DFT results

Formula	Symmetry	Theory	Shear modulus [GPa]	Young's modulus [GPa]	experiment
GdV₂O₄	Fddd, no. 70	r2SCAN+U	71	188	-
Li2CrW2O8	P-1	r2SCAN+U	51	133	-
Sc₂SiBSe	P6₃/mmc, no. 194	r2SCAN	86	208	-
Bi₂Pt₂O₇	Fd3̄m, no. 227	r2SCAN	83	218	-
HoIn	Pm3̄m, no. 221	r2SCAN	23	62	-
Zn₂SiAs₃	Imm2, no. 44	r2SCAN	36	93	-
Sc3NbN4	Pm-3m	r2SCAN	184	441	-
Fe2Al2SiTe2	P-3m1	r2SCAN	19	49	-
Ca₂HfSnN₄	C2/m, no. 12	r2SCAN+rVV10	118	288	-
chalcopyrite ZnSiP₂	-	r2SCAN	60	148	-
NH₄In₄IBr₄	Cm, no. 8	r2SCAN+rVV10	6	15	-
AgBiTe₂	R3̄m, no. 166	r2SCAN+rVV10	21	57	-
CuMoO₂	R3̄m, no. 166	r2SCAN+U	33	93	-
InSn₄Bi₄Sb₃	P3m1, no. 156	r2SCAN+rVV10	23	58	-
ZnB2S4	I-4	r2SCAN	55	136	-
Ca₅In₆Al₉	R3̄m, no. 166	r2SCAN	38	89	-
GeSi₁₁C₁₂	Pm, no. 6	r2SCAN	197	458	-
LiAlTe2	I-42d	r2SCAN+rVV10	14	37	-
Sc₂TiB₄N	R3̄m, no. 166	r2SCAN	212	481	-
Nb4PTe4	Pbam	r2SCAN+rVV10	19	46	-
perovskite SrVO₃	-	r2SCAN	114	287	shear modulus = 90 GPa, Young's modulus = 224 GPa
Pt₅Hf₄SnS₂₀	C2/m, no. 12	r2SCAN+rVV10	25	62	-
Zn₃MoN₄	Pmn2₁, no. 31	r2SCAN	64	170	-
BiSbSe₄	C2/m, no. 12	r2SCAN+rVV10	12	32	-
MgHf₂TiN₄	R3̄m, no. 166	r2SCAN	162	393	-
Ba₅YO₆	C2/m, no. 12	r2SCAN	42	107	-
Na₆Lu₈O₁₂(O₂)₃	P2₁/c, no. 14	r2SCAN	51	131	-
Nb₅C₄N	P6̄m2, no. 187	r2SCAN	202	498	-
TiNb3O6	R-3	r2SCAN	79	205	-
Ag3In8Ga	P422	r2SCAN	16	43	-
In₄As₃P	Pmm2, no. 25	r2SCAN+rVV10	30	77	-
NaSbSe2	Fd-3m	r2SCAN	26	64	-